compound, symmetry, system, method, remark, highest phonon wavenumber at q = 0 (without LO–TO splitting) [cm-1], experiment
InAl₂Sb₃, "P3m1, No. 156", -, PBEsol, without LO-TO splitting, 317, -
SnGeS4, P-3m1, -, LDA, without LO-TO splitting, 381, -
Mn₂Ni₄CdSi, "R-3m, No. 166", -, SevenNet-l3i5 (machine-learned potential), without LO-TO splitting, 344, -
MgZnO₂, "P3m1, No. 156", "+3% (0001) biaxial strain, out-of-plane dimension fixed", PBEsol, without LO-TO splitting, 490, -
w-BN, -, ε_biax = +2% in the (0001) plane, r2SCAN, without LO-TO splitting, 1120, "unstrained BN (hexagonal, AA' stacking, P63/mmc): highest zone-centre phonon 1366 cm⁻¹ (Raman spectroscopy)"
Bi₂S₃, "R-3m, No. 166", "+1.5% (0001) biaxial strain, out-of-plane dimension fixed", rev-vdW-DF2, without LO-TO splitting, 247, -
TaRuRhCo, "Pmmm, No. 47", uniaxial [010] strain of +1.5%, PET-OMat-S (machine-learned potential), without LO-TO splitting, 218, -
BeTiCTe, "I2₁2₁2₁, No. 24", -, PET-MAD-S 1.6 (machine-learned potential), doubtful: it relaxed to a cell whose proportions differ from the given one's by over 8%; without LO-TO splitting, 800, -
RbK₂Mn₂F₇, "I4/mmm, No. 139", ε_biax = +1% in the (001) plane, r2SCAN, not the ground state; without LO-TO splitting, 416, -
CrFeCoCu, "F-43m, No. 216", -, PET-OMat-S (machine-learned potential), without LO-TO splitting, 241, -
Pt₃Fe, "Pm-3m, No. 221", using the Co₃Fe cell parameters, EAM (force field), without LO-TO splitting, 296, -
alpha-CsCl, Pm-3m, -, PBEsol, without LO-TO splitting, 93, "CsCl (Pm-3m): highest zone-centre phonon 101 cm⁻¹ (film, far-infrared transmission)"
B2 RuAl, -, -, MACE-MPA-0 (machine-learned potential), without LO-TO splitting, 287, -
HgCdSe2, P3m1, at 4 GPa, PBEsol+D3(BJ), without LO-TO splitting, 213, -
GaBP2, R3m, -3% biaxial strain in the (0001) plane, r2SCAN, without LO-TO splitting, 736, -
Mg₂CdZnS₄, "I-42m, No. 121", ε_biax = -2.4% in the (001) plane, PBE, without LO-TO splitting, 347, -